Simulation summary

SnMoS<sub>4</sub> (Imma)
functional: SevenNet-0 (machine-learned potential)
remark: without LO-TO splitting
maximum zone-center phonon frequency (no LO-TO splitting): 316 cm^-1

Ta4MnS8 (P63/mmc)
functional: DFT (PBE)
remark: doubtful
mean density of states in a window of roughly ±0.4 eV centred on E<sub>F</sub>: 0.357 states/eV per atom
spin polarization near E<sub>F</sub>: 24.99 %

C15 Laves phase BaRh<sub>2</sub>
functional: DFT (PBE)
Poisson's ratio (Voigt–Reuss–Hill average): 0.351
longitudinal wave velocity of the polycrystalline aggregate: 3.949 km/s
polycrystalline transverse sound velocity: 1.892 km/s
θ<sub>D</sub> from the mean sound velocity: 228.7 K
experimental value: Debye temperature 178 K (calorimetric, T³ term of the low-temperature heat capacity)

TaW<sub>7</sub>N<sub>8</sub> (Fmm2), on the lattice of TaNb7N8
functional: DFT (PBEsol)
average distance from each atom to its closest neighbor: 2.208 Å
mean W-site bond distance (CN = 6): 2.215 Å

SnSi2CGe2 (Imm2), +4.5% shear strain between [001] and [100]
functional: SevenNet-l3i5 (machine-learned potential)
remark: doubtful: it relaxed to a cell whose proportions differ from the given one's by over 8%
E<sub>strain</sub>: 4.443 meV per atom
τ: 1.578 GPa

Y2ScAlN4 (R3m)
functional: PET-MAD-S 1.6 (machine-learned potential)
Voigt–Reuss–Hill shear modulus: 105.5 GPa
isotropic Young's modulus in the Voigt–Reuss–Hill (VRH) scheme: 263.4 GPa
stiffness matrix element C11: 312.0 GPa
stiffness matrix element C12: 124.5 GPa
stiffness matrix element C13: 78.63 GPa
stiffness matrix element C33: 386.7 GPa

Pb<sub>2</sub>RuNbO<sub>6</sub> (I4/m)
functional: DFT (PBE)
mean density of states in a window of roughly ±0.2 eV centred on E<sub>F</sub>: 0.337 states/eV per atom
spin polarization near E<sub>F</sub>: -87.37 %
largest on-site spin moment: 0.605 Bohr magnetons

YScInN3 (P3m1), +1.6% biaxial strain in the (10-10) plane
functional: DFT (PBEsol)
static ε<sub>r</sub>: 53